{"compound": "ZrPt3SSe7", "space_group": "P3m1", "method": "PBE+D3(BJ)", "ΔHf [eV/atom]": -0.66}
{"compound": "trigonal Cu6S4SeTe", "space_group": "P3m1", "method": "PBEsol+D3(BJ)", "remark": "doubtful: it includes the strain energy of another functional's geometry", "ΔHf [eV/atom]": -0.14}
{"compound": "Mn6GaSn", "space_group": "P-6m2", "system": "spins ferromagnetic", "method": "GGA-PBEsol", "ΔHf [eV/atom]": 0.09}
{"compound": "KBe2BO3F2", "space_group": "R32", "system": "started as R32", "method": "GGA-PBEsol", "ΔHf [eV/atom]": -2.89}
{"compound": "rhombohedral InGa2AlO6 (indium gallium aluminum oxide)", "space_group": "R3", "method": "PBE+D3", "remark": "doubtful: it includes the strain energy of another functional's geometry", "ΔHf [eV/atom]": -2.07}
{"compound": "WMo3S8", "space_group": "Cmcm", "method": "PET-OMat-S+D3(BJ) (machine-learned potential)", "ΔHf [eV/atom]": -1.00}
{"compound": "monoclinic VMo3S6Se2", "space_group": "Pm", "method": "optB86b-vdW", "remark": "doubtful: it includes the strain energy of another functional's geometry", "ΔHf [eV/atom]": -0.95}
{"compound": "orthorhombic Sc3GaAl2N6 (scandium gallium aluminum nitride)", "space_group": "Amm2", "method": "PET-OMat-S+D3(BJ) (machine-learned potential)", "ΔHf [eV/atom]": -1.45}
{"compound": "hexagonal AlB7N8", "space_group": "P-6m2", "method": "PBE+D3(BJ)", "ΔHf [eV/atom]": -0.87}
{"compound": "ZrS2", "space_group": "I41/amd", "method": "GGA-PBEsol", "ΔHf [eV/atom]": -1.48, "lab value": "ZrS2 (P-3m1): formation enthalpy -573 kJ/mol, or -1.98 eV/atom (powder, assessed value from the OECD NEA thermochemical review)"}
{"compound": "Eu2Pt6NiIn16", "space_group": "Cmmm", "method": "PBE+U", "ΔHf [eV/atom]": -0.45}
{"compound": "monoclinic InGa3O6 (indium gallium oxide)", "space_group": "Cm", "method": "PBEsol+D3(BJ)", "ΔHf [eV/atom]": -1.89}
{"compound": "cubic Y3InP4 (yttrium indium phosphide)", "space_group": "Pm-3m", "method": "GGA-PBEsol", "ΔHf [eV/atom]": -1.19}
{"compound": "TlPbI3", "space_group": "Cmcm", "method": "r²SCAN", "ΔHf [eV/atom]": -0.91}
{"compound": "BaSr2Ru3O9", "space_group": "P4/mmm", "method": "optB88-vdW", "remark": "doubtful: it includes the strain energy of another functional's geometry", "ΔHf [eV/atom]": -2.13}
{"compound": "LaCo9P4", "space_group": "I4/mcm", "method": "GGA-PBE", "ΔHf [eV/atom]": -0.47}